Crystal; Space group; Case; Method; Remark; Result; lab value
osbornite (TiN); -; (110) surface, d_slab = 10.5 Å; GGA-PBE; -; WF 3.15 eV; TiN (Fm-3m): work function = 4.7 eV
zinc-blende FeN; No. 216; -; PET-OMat-S (machine-learned potential); -; V/N 9.4 Å3/atom; volume = 9.99 Å³/atom (diffraction)
(100)-oriented tetragonal ZrO₂ surface; -; d_slab = 5.4 Å; CHGNet 0.3.0 (machine-learned potential); -; surface formation energy 1.28 J/m^2; ZrO2 (tetragonal, P42/nmc): mean surface energy = 0.9 J/m² (nanostructure, surface enthalpy, nanocrystalline samples, area from XRD crystallite size, oxide melt solution calorimetry)
TiO2; Pnma; (010) surface, 5.7 Å film; GGA-PBE; -; "⟨d_NN⟩ 1.822 Å; separation of the film's two opposite outermost atomic planes 5.033 Å; shortest interatomic distance 1.815 Å"; -
1T-TiSSe; -; 2D sheet, 4-layer; r²SCAN; -; average DOS within approximately ±0.2 eV of the Fermi level 0.161 states/eV per atom; -
MgZnSe₂; No. 166; neutral Se self-interstitial, vs. pure elements, 28 atoms/cell; MACE-MPA-0 (machine-learned potential); -; formation energy E_f 1.92 eV; -
stishovite (SiO₂); -; (100) surface, d_slab = 4.2 Å; HSEsol; -; electron affinity χ 3.73 eV; SiO2 (phase not stated): electron affinity = 0.9 eV
(100)-oriented MgCdZn₃Se₅ surface; No. 44; d_slab = 6.1 Å; GGA-PBEsol; -; electron affinity χ 3.93 eV; -
Ni₃IrSi₄; No. 6; Al substitutional on Si (site 2 of 4), with 6.25% aluminum; GGA-PBEsol; -; average DOS within approximately ±0.4 eV of the Fermi level 0.281 states/eV per atom; -
Ga₃AlN₄; No. 156; O substitutional on N (site 3 of 4), 1 out of 16; LDA; doubtful: it includes the strain energy of another functional's geometry; energy of substitution -0.73 eV; -
(001)-oriented LiTiO₂ surface; No. 141; d_slab = 8.4 Å; LDA; -; average DOS within approximately ±0.2 eV of the Fermi level 0.257 states/eV per atom; -
In₅GaP₆; No. 115; neutral Ga-on-In antisite (site 3 of 3), vs. pure elements, 24 atoms/cell; GGA-PBEsol; -; formation energy E_f -0.29 eV; -
(001)-oriented Ta₃V₂C₅ surface; No. 71; d_slab = 7.7 Å; GGA-PBEsol; -; "⟨d_NN⟩ 2.116 Å; separation of the film's two opposite outermost atomic planes 6.093 Å; shortest interatomic distance 2.047 Å"; -
ZnGeO₃; No. 12; -; GGA-PBEsol; -; mean separation ⟨d⟩ between germanium and its 6 closest neighbors 1.918 Å; -
(010)-oriented Ga₃Sn surface; No. 8; d_slab = 10.5 Å; PET-OMat-S (machine-learned potential); -; surface formation energy 0.26 J/m^2; -
Sn5PbCd2Se2Te6; Fmmm; -; MACE-MPA-0 (machine-learned potential); -; B_0 41 GPa; -
Sn₂BiNbO₆; No. 146; -; MS2; -; electron effective mass 1.05 mₑ; -
(112̄0)-oriented hexagonal GaP surface; -; d_slab = 5.7 Å; rSCAN; -; computed energy gap 1.33 eV; GaP (wurtzite, P63mc): band gap = 2.13 eV (nanostructure, 4 K)
W₄Mo₃; No. 139; -; GGA-PBEsol; without LO-TO splitting; highest phonon wavenumber at q = 0 (without LO–TO splitting) 265 cm^-1; -
GaAl; No. 12; neutral Ga monovacancy, 36 atoms/cell; GGA-PBEsol; -; average DOS within approximately ±0.4 eV of the Fermi level 0.401 states/eV per atom; -
V₂CN; No. 123; B substitutional on C, with 25% boron; GGA-PBE; -; average DOS within approximately ±0.4 eV of the Fermi level 0.620 states/eV per atom; -
(010)-oriented Cu₂Al₃ surface; No. 12; d_slab = 4.4 Å; PBE+D3(BJ); -; average DOS within approximately ±0.2 eV of the Fermi level 0.410 states/eV per atom; -
Li₆TaNb₂O₆; No. 162; -; SevenNet-0 (machine-learned potential); -; B_0 172 GPa; -
IrCuAl2; Pmmm; under -3% of biaxial strain in the (100) plane; GGA-PBE; -; "a 2.907 Å; lattice parameter b 3.151 Å; unit-cell parameter c 5.851 Å"; -
WMo₂; No. 139; -; GGA-PBEsol; -; average DOS within approximately ±0.2 eV of the Fermi level 0.567 states/eV per atom; -
InGaO₃; No. 194; -; HSE06@PBE; -; computed energy gap 2.83 eV; InGaO3 (β-Ga2O3 type, C2/m): band gap = 3.3 eV (approximate)
Cs2ZrI6; Fm-3m; -; LDA; doubtful: it includes the strain energy of another functional's geometry; formation energy -1.59 eV/atom; -
SnCdTe₂; No. 166; neutral Sn self-interstitial, vs. pure elements, 28 atoms/cell; GGA-PBEsol; -; formation energy E_f 1.70 eV; -
CaIrO3; Cmcm; neutral O vacancy (4-fold site), 30-atom cell, from the pure elements; SCAN; doubtful: it includes the strain energy of another functional's geometry; formation energy E_f 4.26 eV; -
Hf₂CN; No. 164; -; GGA-PBE; doubtful: it includes the strain energy of another functional's geometry; formation energy -1.25 eV/atom; -
B₄Sb₃P; No. 215; -; PBE+D4; -; V/N 16.1 Å3/atom; -
(100)-oriented HfSnO₄ surface; No. 12; d_slab = 5.3 Å; r²SCAN; -; E_vac − E_VBM 6.24 eV; -